## RuZrN$_2$ (R$\bar{3}$m), +2% biaxial (0001) strain at constant perpendicular cell length
GGA-PBE results
energy relative to the unstrained cell: 18.59 meV/atom
mean in-plane stress, positive in tension: 13.61 GPa

## Hf$_2$InCsO$_6$ (P4/mmm), at 9 GPa
GGA-PBE results
change in volume: -5.323 %

## Ag$_3$PO$_4$ (C2/c), biaxial ε$_∥$ = +1%, (010) plane
DFT-LDA results
calculated band gap: 0.4 eV

## spinel Al$_2$CdO$_4$ (Fd$\bar{3}$m), ε_[001] = +1.6%, uniaxial
GGA-PBEsol results
remark: doubtful
hole mass (harmonic mean over directions): 0.996 m_e

## Na3Sb (Pmm2), +2.4% uniaxial strain along [010]
GGA-PBEsol results
volume: 28 Å³/atom
observed: unstrained Na3Sb (P63/mmc): volume 29.48 Å³/atom (diffraction)

## ordered W$_{0.5}$Mo$_{0.5}$N (P3m1), biaxial ε$_∥$ = -2%, (0001) plane
GGA-PBE results
strain normal to the (0001) plane: 1.133 %

## h-ScN (P63/mmc)
GGA-PBEsol results
volume: 13 Å³/atom
observed: ScN (Fm-3m): volume 10.94 Å³/atom (diffraction)

## ZnSiSb$_2$ (P3m1)
GGA-PBEsol results
formation energy: 0.2 eV/atom

## Os4GeSi3 (R3)
DFT-LDA results
density: 14.20 g/cm³
mean distance to the nearest neighbour: 2.376 Å
lattice constant a: 6.690 Å
lattice constant c: 8.306 Å
mean distance from the Os site to its 13 nearest neighbours: 2.720 Å

## FeMg$_2$O$_6$, free-standing 2D crystal
GGA-PBEsol results
remark: doubtful: the run may have ended in a false, metastable or unconverged electronic or spin state
work function: 8.2 eV

## body-centered cubic Cd
r²SCAN results
density of states within about 0.2 eV of the Fermi level: 0.389 states/eV per atom

## Si4CGe3 (Amm2), -0.5% uniaxial strain along [010]
revPBE results
density of states within about 0.2 eV of the Fermi level: 0.111 states/eV per atom

## ordered Hf$_{0.5}$Zr$_{0.25}$Ti$_{0.25}$N (Cm), biaxial ε$_∥$ = +1.6%, (001) plane
GGA-PBEsol results
density of states within about 0.2 eV of the Fermi level: 0.395 states/eV per atom

## NbSe2, sheet, +3% uniaxial strain along a shortest lattice vector, other dimensions held
GGA-PBE results
density of states within about 0.2 eV of the Fermi level: 0.692 states/eV per atom
energy relative to the unstrained cell: 5.648 meV/atom
uniaxial stress, positive in tension: 1.883 N/m

## SiO$_2$ (P2$_1$3), ε_[110] = +1.2%, uniaxial
GGA-PBEsol results
volume: 16 Å³/atom
observed: unstrained SiO2 (P213): volume 15.29 Å³/atom (diffraction)

## Al$_3$In$_2$Y$_3$N$_8$ (Cm), biaxial ε$_∥$ = -1.6%, (001) plane
SevenNet-0 (machine-learned potential) results
energy relative to the unstrained cell: 2.450 meV/atom
mean in-plane stress, positive in tension: -3.343 GPa